Formula & Symmetry & Case & Theory & Atomic volume [Å³/atom] & experiment \\
\hline
HfNb3C3Si & R3m & - & DFT (PBEsol) & 12.8 & - \\
C28H15N5 & P-1 & at 2 gigapascals & DFT (LDA) & 8.6 & C28H15N5 (P-1) at ambient pressure: volume 10.91 Å³/atom (293 K, diffraction) \\
Mo4SSe3Te4 & Cm & at 6 gigapascals & rev-vdW-DF2 & 20.5 & - \\
Sb2STe2 & P2/m & - & BEEF-vdW & 32.4 & - \\
NiAu4Cu3 & Pmmm & - & hybrid DFT (HSE06) & 14.6 & - \\
CoNi4 & R-3m & uniaxial strain ∥ [0001]: -1.2% & SevenNet-l3i5 (machine-learned potential) & 10.7 & - \\
Au6InSb & Pmm2 & uniaxial strain ∥ [100]: -3% & DFT (PBEsol) & 18.3 & - \\
BaAg2AlSe4 & I-42m & - & DFT (PBEsol) & 25.0 & - \\
Ta2Re4Mo & C2/m & - & vdW-DF2 & 16.8 & - \\
Ga5P2AsSb2 & Imm2 & - & vdW-DF & 26.7 & - \\
C6H8O4 & P1 & - & HSE06+D3 & 8.7 & volume 9.21 Å³/atom (293 K, diffraction) \\
Ge2Sn2Se3Te & P4mm & - & DFT (PBEsol) & 25.3 & - \\
Ni2RhAl3 & P3m1 & - & DFT (r2SCAN) & 13.1 & - \\
InAl4P4Sb & R3m & - & hybrid DFT (HSE06) & 23.1 & - \\
CsRbBr2I4 & R-3m & - & DFT (PBEsol) & 42.0 & - \\
Ta5Al & C2/m & at 6 gigapascals & BEEF-vdW & 17.5 & - \\
AgHgF3 & Pm-3m & - & DFT (LDA) & 16.2 & - \\
Ba2Y2Sn2O & I4/mmm & - & OFR2 & 29.5 & - \\
Ga2AlB2As5 & Cm & +1% biaxial strain in the (010) plane & DFT (r2SCAN) & 19.2 & - \\
Hf2O & P-3m1 & - & r²SCAN+rVV10 & 15.1 & - \\
Ca8Bi3AsO2 & Amm2 & - & MACE-MPA-0 (machine-learned potential) & 26.5 & - \\
Hg2Mn2STe3 & Pmmm & - & DFT (PBEsol) & 23.9 & - \\
TiCr2Pd9 & P4/mmm & - & hybrid DFT (HSE06) & 15.0 & - \\
plutonium hexaboride (PuB6) & P4/mmm & - & SevenNet-l3i5 (machine-learned potential) & 9.9 & PuB6 (Pm-3m): volume 10.14 Å³/atom (diffraction) \\
Ga2TaSbO8 & Cmmm & at 9 gigapascals & DFT (PBEsol) & 10.5 & - \\
Ta3Ru4Zn & R-3m & - & DFT (r2SCAN) & 15.1 & - \\
Cd3PbS3Se & Amm2 & - & DFT (PBEsol) & 28.0 & - \\
K2N2F & C2/m & - & PET-MAD-S 1.6 (machine-learned potential) & 18.2 & - \\
anatase-type zirconium dioxide & - & - & TM & 14.4 & ZrO2 (P21/c): volume 11.88 Å³/atom (diffraction) \\
C5H4N2Se2 & P21/m & at 0.5 gigapascals & optPBE-vdW & 12.0 & - \\
wolframite-type magnesium tungsten oxide & - & biaxially strained by +0.5% in the (001) plane & DFT (r2SCAN) & 11.0 & unstrained MgWO4 (P2/c): volume 10.98 Å³/atom (diffraction) \\
BeHgGe2As4 & Aem2 & - & PET-OMAD-S (machine-learned potential) & 22.2 & - \\